Task: estimate the r2SCAN meta-GGA result for Cl3 F5 Pd2 (space group Cm).
Answer: theoretical band gap 0.21 eV

Task: estimate the r2SCAN meta-GGA result for Co1 O1 (space group P42/mmc) (on the lattice of CrO).
Answer: theoretical band gap 0.00 eV

Q: What does HSE06 hybrid DFT give for C1 Si1 (space group Imm2) (+3% biaxial strain in the (001) plane)?
A: The theoretical band gap is 1.04 eV.
Measurements on unstrained C1 Si1 (6H, P63mc) find a band gap of 3.0 eV (indirect).

Task: estimate the SCAN result for Ge1 Ta1 (space group P-6m2).
Answer: theoretical band gap 0.00 eV

Task: estimate the HSE06 hybrid DFT result for Mn1 Mo1 V2 (space group P4/mmm).
Answer: theoretical band gap 0.00 eV

Q: What does HSE06 hybrid DFT give for Cu1 S2 Sc1 (space group P-421m)?
A: The theoretical band gap is 1.80 eV.
Experimentally, Cu1 S2 Sc1 (P3m1) has a band gap of 2.05 eV (powder, diffuse reflection spectroscopy).

Task: estimate the DFT (PBEsol) result for Ge1 O8 Zr3 (space group C2/m).
Answer: theoretical band gap 2.23 eV

Task: estimate the evGW0@r2SCAN result for Bi4 Mg1 O8 (space group P-1) (+1% biaxial strain in the (001) plane).
Answer: theoretical band gap 2.25 eV

Task: estimate the r2SCAN meta-GGA result for Cl4 K1 O2 Rb1 Ru1 (space group I-4m2).
Answer: theoretical band gap 1.78 eV

Task: estimate the DSH result for As1 B2 N1 (space group I-42d).
Answer: theoretical band gap 3.09 eV

Task: estimate the HISS result for Cd3 Se1 Te4 Zn2 (space group R3m).
Answer: theoretical band gap 1.67 eV

Q: What does r2SCAN meta-GGA give for Ti2PtPdGa2 (space group P-6m2) (at 12 GPa)?
A: The theoretical band gap is 0.00 eV.

Task: estimate the DFT-LDA result for SrZn5 (space group F-43m).
Answer: theoretical band gap 0.00 eV

Q: What does r2SCAN meta-GGA give for Ba2BeN2 (space group I4/mmm) (-0.75% uniaxial strain along [100])?
A: The theoretical band gap is 1.11 eV.

Task: estimate the rev-vdW-DF2 result for Bi1 K3 Se4 (space group C2/m) (on the lattice of Ag3BiSe4).
Answer: theoretical band gap 0.00 eV

Q: What does HSE06 hybrid DFT give for Ga3AlBP5 (space group R3m)?
A: The theoretical band gap is 1.56 eV.